Ag3PO4 (P-43n) (temperature: 300) was studied in self-consistent phonons (a learned potential corrected by r2SCAN, on DFT's structure as the potential relaxed it when warm), where its lowest static frequency in the superlattice at 300 K by SCPH in a potential corrected to r2SCAN equals -15 cm⁻¹, its static frequency of the softest mode that doubles the cell at 300 K by SCPH in a potential corrected to r2SCAN equals 7 cm⁻¹, its static frequency of the lowest optical mode at Γ at 300 K by SCPH in a potential corrected to r2SCAN equals -15 cm⁻¹, its static frequency of the lowest optical mode at Γ, if it's polar, at 300 K by SCPH in a potential corrected to r2SCAN equals -15 cm⁻¹, its anharmonicity σ, with zero-point motion, at 300 K by SCPH in a potential corrected to r2SCAN equals 0.27 and its volume at 300 K by SCPH in a potential corrected to r2SCAN equals 13.81 Å³ per atom. Experiment gives it a volume of 13.68 Å³/atom (diffraction).